At the optB86b-vdW level, NaSb2NbO6 [P4mm] (at 2 GPa) shows a CBM effective mass of 0.57 mₑ.
According to DFT-PBE, the tantalum tungsten chromium nitride Ta3W2Cr3N4 [P4mm, No. 99] (at 6 GPa) has a relative volume change of -1.856 %.
At the DFT (LDA) level, Pt3Se4Te2 [P3m1, No. 156] (+2% biaxial strain in the (0001) plane) shows a volume of 20.8 Å^3/atom.
According to DFT-PBEsol, the scandium indium aluminum nitride Sc2In3AlN6 [Amm2, No. 38] (-1.5% uniaxial strain along [010]) has a CBM effective mass of 0.19 mₑ.
At the r2SCAN+D3(BJ) level, LiSe2NbO7 [Cmcm, No. 63] shows a density ρ of 4.240 g/cm³, an average nearest-neighbor distance ⟨dNN⟩ of 1.797 angstrom, a length of lattice vector a of 10.86 angstrom, a lattice constant b of 7.405 angstrom, a cell parameter along the c axis of 7.206 angstrom and an avg. NN distance at the Li site (4 neighbors) of 2.268 angstrom.
According to DFT (LDA), CdSnSe2 [P-6m2] (on the lattice of CdSnS2) has a density of electronic states g(E) within roughly 0.2 eV on either side of the Fermi level of 0.326 states/eV per atom.
At the DFT-PBE level, the ruthenium iridium silicide RuIrSi4 [R-3m, No. 166] shows a density of electronic states g(E) within roughly 0.2 eV on either side of the Fermi level of 0.402 states/eV per atom.
At the mBJ level, rhombohedral germanium selenide shows a calculated minimum direct energy gap of 0.668 eV. Measurements on GeSe (Pnma) find a smallest direct gap of 1.15 eV (single crystal, room-temperature absorption).
According to DFT-PBE, rutile (titanium dioxide) (+1.5% biaxial strain in the (001) plane) has a total energy per atom referenced to zero strain of 4.207 meV atom⁻¹ and an average in-plane stress (tensile positive) of 4.713 GPa.
According to DFT-r2SCAN, the titanium tantalum aluminum carbide TiTaAlC [P-6m2, No. 187] (remark: doubtful: it includes the strain energy of another functional's geometry) has a relative energy taking the P-3m1 atomic ordering with 0% unlike-species pairs as zero of -33.57 meV atom⁻¹.
At the rigid-ion Morse (force field) level, α-ferric oxide [R-3c, No. 167] (+3% biaxial strain in the (0001) plane) shows a total energy per atom referenced to zero strain of 20.58 meV atom⁻¹ and an average in-plane stress (tensile positive) of 11.29 GPa.
At the rVV10 level, AlBAs2 [C2/m, No. 12] shows a density ρ of 4.128 g/cm³, an average nearest-neighbor distance ⟨dNN⟩ of 2.118 angstrom, a length of lattice vector a of 12.66 angstrom, a lattice constant b of 3.671 angstrom, a cell parameter along the c axis of 6.579 angstrom and a conventional unit-cell parameter β of 99.28 °.